Calculated properties

formula, symmetry, system, theory, V/N [A^3/atom], experiment
La4BiS7, P-4m2, at 3 GPa, DFT-HSE06, 23.0, -
orthorhombic perovskite LaInO₃, -, -, DFT-PBEsol, 13.9, "volume 13.97 Å³/atom (295 K, diffraction)"
ZrTl₆, Fm3̄m, -, DFT (LDA), 26.2, -
Ba₂TaO₄, I4/mmm, -, DFT-r2SCAN, 16.0, -